DFT results

CaMg2Sb2O8 (P-3) by MACE-MPA-0 (machine-learned potential) => volume 16.8 Å³/atom
Pt2AuLi3 (P4/mmm), at 3 GPa by r2SCAN+SOC => volume 13.5 Å³/atom
Co2NiGe2 (R3m), at 12 GPa by HSE06 => volume 11.0 Å³/atom
aluminum antimonide (AlSb) (F-43m) by AFQMC => volume 28.9 Å³/atom; vs expt.: volume = 28.86 Å³/atom (diffraction)
Ca3Cd2 (P-3m1) by LDA => volume 29.4 Å³/atom
AgInGa (Ima2) by PBEsol => volume 19.7 Å³/atom
Ca3MgO4 (Pmmm) by mBEEF => volume 13.1 Å³/atom
LaPdMnGe2 (I-4m2), -1% biaxial strain in the (110) plane by r²SCAN => volume 19.3 Å³/atom